With PBEsol, we obtain for rhombohedral BaHgF4 in R-3m an atomic volume of 16.8 Å³/atom.

With PET-OMat-S (machine-learned potential), we obtain for hexagonal hafnium carbide in P6_3mc (remark: doubtful: it relaxed to a cell whose proportions differ from the given one's by over 8%) an atomic volume of 15.4 Å³/atom.

As measured, unstrained SiO2 (C2221) has a volume of 15.08 Å³/atom (diffraction). With PBE, we obtain for orthorhombic tridymite (silica) in C222_1 (-1.2% isotropic strain within the (001) plane) an atomic volume of 15.4 Å³/atom.

With PET-OMat-S (machine-learned potential), we obtain for PbSnSTe in Pmmn (-1.2% uniaxial strain along [001]) an atomic volume of 29.9 Å³/atom.

Calculations on tetragonal hafnium titanate in I4_1/a with revPBE yield an atomic volume of 11.1 Å³/atom.

With PET-OMat-S (machine-learned potential), we obtain for tetragonal CoNiZnSn in P4mm an atomic volume of 13.9 Å³/atom.

In experiments on SnO2 (P42/mnm), the volume is 11.91 Å³/atom (diffraction). Calculations on columbite-type tin dioxide with PET-OMat-S (machine-learned potential) yield an atomic volume of 12.4 Å³/atom.

In experiments on unstrained Zr2Fe (I4/mcm), the volume is 19.01 Å³/atom (diffraction). With PET-OMat-S (machine-learned potential), we obtain for Zr2Fe in I4/mcm (+1.5% uniaxial strain along [100]) an atomic volume of 18.8 Å³/atom.